DFT results

## monoclinic Ca1 Mn4 O12 Tb3 (space group #6)
PBE+U results
volume: 11.5 Å3/atom

## monoclinic Al6 Ni5 Pd1 (space group #12)
GGA-PBEsol results
unit-cell edge length a: 8.214 Å
unit cell dimension b: 5.781 Å
c lattice constant: 6.471 Å
ρ: 6.394 g/cm³
average distance from each atom to its closest neighbor: 2.481 Å
interaxial angle β in the conventional cell: 108.3 °

## Bi3SbTe6, sheet, +1% uniaxial strain along a shortest lattice vector
r²SCAN results
ΔE vs. the undeformed cell: 0.434 meV per atom
uniaxial stress as force per unit width (positive for tension): 0.484 N/m

## cubic Al1 Cu1 (space group #221), initial space group P4/mmm
EAM (force field) results
energy relative to the CsCl-type phase: 0.00 meV per atom

## monoclinic Ge1 Pd2 Pt2 Si3 (space group #6)
r2SCAN+rVV10 results
DOS near EF (about ±0.2 eV): 0.229 states/eV per atom

## tetragonal lithium hexafluoroplatinate(IV) (Li2PtF6) (space group #136), ε_biax = +1% in the (001) plane
GGA-PBEsol results
unit-cell edge length a: 4.682 Å
c lattice constant: 9.113 Å
ρ: 5.369 g/cm³
average distance from each atom to its closest neighbor: 1.966 Å
shortest Pt–neighbor distance in the first coordination shell: 1.952 Å
maximum distance from Pt to its first-shell neighbors: 1.952 Å
measured: unstrained Li2PtF6 (Na2SnF6 type, P21/c): density = 5.33 g/cm³ (direct density measurement); unstrained Li2PtF6 (P42/mnm): a = 4.643, c = 9.123 Å (150 K, diffraction)

## monoclinic lutetium phosphate (LuPO4) (space group #14)
GGA-PBEsol results
theoretical E_gap: 5.62 eV
measured: LuPO4 (I41/amd): optical gap = 8.6 eV (host exciton creation energy)

## 1T-hafnium diselenide, strained +4.5% in shear between [11-20] and [0001]
r2SCAN+rVV10 results
theoretical E_gap: 0.74 eV
measured: unstrained HfSe2 (P-3m1): band gap = 1.13 eV

## orthorhombic Hf1 O8 Si2 Sn1 (space group #71)
PET-MAD-S 1.6+D3(BJ) (machine-learned potential) results
volume: 9.9 Å3/atom

## WO3 (space group Pm-3m), +1.6% biaxial strain in the (111) plane
GGA-PBEsol results
ΔE vs. the undeformed cell: 6.107 meV per atom
mean in-plane normal stress in the tension-positive convention: 4.751 GPa

## tetragonal Na2 Zn1 (space group #140)
GGA-PBEsol results
DOS near EF (about ±0.2 eV): 0.420 states/eV per atom

## trigonal Al1 As2 Ga1 (space group #156)
SCAN results
volume: 22.8 Å3/atom